{"compound": "cubic PbBi(001) slab", "space_group": "Fm-3m, #225", "system": "16.0 Å slab", "method": "GGA-PBEsol", "work function [eV]": 4.28}
{"compound": "In3Ga3AlBN8", "space_group": "Cm", "method": "PET-MAD-S 1.6 (machine-learned potential)", "formation energy [eV/atom]": -0.41}
{"compound": "4H-SnS2", "method": "PBEsol+D3(BJ)", "theoretical widest gap near the Fermi level [eV]": 0.980, "theoretical gap between filled and empty levels [eV]": 0.980, "measured": "band gap 2.22 eV (4-layer polytype, optical absorption)"}
{"compound": "orthorhombic Nb2W3(010) slab", "space_group": "Fmmm, #69", "system": "4.5 Å slab", "method": "r²SCAN", "remark": "doubtful: it includes the strain energy of another functional's geometry", "surface energy [J/m2]": 2.96}